calcium niobium oxide (CaNb₂O₄) (#26), start: r²SCAN; GW (G₀W₀@r2SCAN); calculated bandgap energy: 1.93 eV
cesium nickel oxide (Cs₂NiO₃) (#12); r2SCAN+U; calculated bandgap energy: 1.08 eV
Bi₂TeI (#166); r2SCAN+D4; volume per atom: 38.2 Å³ per atom
potassium copper chromium fluoride (K₂CuCrF₆) (#225); r2SCAN meta-GGA; ρ_calc: 3.77 g/cm3; formation energy with respect to competing phases: 45 meV per atom; atomization energy per atom: 4.19 eV per atom
LaSBr (#186); HSE06 hybrid DFT; calculated direct band gap: 4.49 eV
Ba7Au5P7 (P-6m2), no spin; DFT (PBE); volume per atom: 27.7 Å³ per atom
NbSiSe₄I₄ (#2); r2SCAN+rVV10; ρ_calc: 4.53 g/cm3; formation energy with respect to competing phases: 63 meV per atom; atomization energy per atom: 3.29 eV per atom
MnBaSbAs (#44), transition: Néel; r2SCAN fit to orders; Curie–Weiss temperature ΘCW from exchange parameters fitted to magnetic orderings: -2021 K; spin-wave bandwidth (total-energy mapping method): 119 meV; spin-wave speed c from a spin model fitted to the energies of magnetic orderings: 38.6 km s⁻¹
CoOF (P42/m); r2SCAN+U; E_f: -1.61 eV per atom
lanthanum rhodium silicide (LaRhSi₂) (#63); r2SCAN meta-GGA; net magnetic moment μ: 0.00 μB per atom
pyrite-type MnSe2 (Pa-3); HSE06 hybrid DFT; calculated bandgap energy: 1.61 eV
cementite-type Fe₃B; DFT (PBE); E_f: -0.22 eV per atom
thallium vanadium sulfide (Tl₃VS₄) (#217); DFT (PBE); net magnetic moment μ: 0.00 μB per atom
HgCdZn2Te4 (I-4); r2SCAN+rVV10; ρ_calc: 6.35 g/cm3; formation energy with respect to competing phases: 4 meV per atom; atomization energy per atom: 2.36 eV per atom
sodium zinc nitride (NaZnN) (#198); r2SCAN meta-GGA; ρ_calc: 4.32 g/cm3; atomization energy per atom: 2.56 eV per atom
manganese vanadium chloride (MnVCl₆) (#5); r2SCAN+U; ρ_calc: 2.63 g/cm3; formation energy with respect to competing phases: 17 meV per atom
Gd₂Mg₇Ru intermetallic (#123); r2SCAN meta-GGA (remark: the magnetic order is undecided); net magnetic moment μ: 1.42 μB per atom
Sr2BiSb2 (I4/mmm); r2SCAN meta-GGA; ρ_calc: 5.99 g/cm3; atomization energy per atom: 3.01 eV per atom; density of states at the Fermi level: 0.408 per eV per atom
PbTlBrCl₂ (#63); r2SCAN+rVV10; volume per atom: 31.1 Å³ per atom
YbKSi₂O₆ (#15); r2SCAN meta-GGA; ρ_calc: 4.69 g/cm3; formation energy with respect to competing phases: -6 meV per atom; atomization energy per atom: 5.98 eV per atom
lithium vanadium sulfide (LiVS₂) (#164); r2SCAN+rVV10; volume per atom: 15.5 Å³ per atom; vs expt.: volume 15.19 Å³/atom (diffraction)
CuMn2InTe4 (I-42m); r2SCAN+rVV10; ρ_calc: 5.48 g/cm3; formation energy with respect to competing phases: 14 meV per atom; atomization energy per atom: 3.39 eV per atom
NbSiO₄ (#141); DFT (PBE); E_f: -2.51 eV per atom
BaCo₂P₂O₈ (#147); r2SCAN+U; maximum on-site magnetic moment: 2.50 μB; magnetization: 0.00 T; energy of the lowest non-ferromagnetic order relative to the ferromagnetic state: -2 meV per magnetic atom